Simulation summary

At the DFT-PBEsol level, Ba1 O6 Sr1 Ti2 (space group R3m) shows a formation energy of -3.2 eV per atom.
At the r²SCAN+rVV10 level, the (11-20) surface of SrAu2 (space group P6/mmm) (9.6 Å film) shows a calculated band gap of 0.0 eV.
According to PET-MAD-S 1.6+D3(BJ) (machine-learned potential), N2 Si1 Zn1 (space group P3m1) has a bulk modulus of 191 GPa.
According to DFT-PBEsol, Al1 Ga1 O3 (space group R32) has a hole mass (harmonic mean over directions) of 1.524 m_e.
At the DFT (LDA) level, the (110) surface of RhCuAl2 (space group P4/mmm) (6.3 Å film) shows a calculated band gap of 0.0 eV.
In the lab, SnO2 (rutile, P42/mnm) shows an ionisation energy of 8.5 eV. At the r²SCAN+rVV10 level, the (0001) surface of SnO2 (space group P3221) (10.4 Å film) shows an ionization potential of 7.5 eV.
According to MACE-MPA-0 (machine-learned potential), Ge1 O12 Si4 Sn1 (space group C2) has a volume of 12 Å³ per atom.
According to GW (G₀W₀@PBE), ellisite (Tl3AsS3) has a calculated band gap of 1.8 eV.
At the DFT (LDA) level, a neutral Na-on-Al antisite in NaAlSi (space group P4/nmm) (24-atom cell) shows a density of states within about 0.4 eV of the Fermi level of 0.237 states/eV per atom.
At the DFT-PBEsol level, the (110) surface of VCoSi (space group F-43m) (3.8 Å film) shows a work function of 4.2 eV.
At the HSE06@PBE level, Br3 Cs1 Zn1 (space group P6_3/mmc) shows a calculated band gap of 4.5 eV.
At the r²SCAN+rVV10 level, a neutral zirconium vacancy defect (Vac(Zr)) in S2 Se2 Ti1 Zr1 (space group P-3m1) (24 atoms/cell) shows a mean outward shift of the defect site's first shell of neighbours of -0.020 Å and a largest shift of a host atom of 0.020 Å.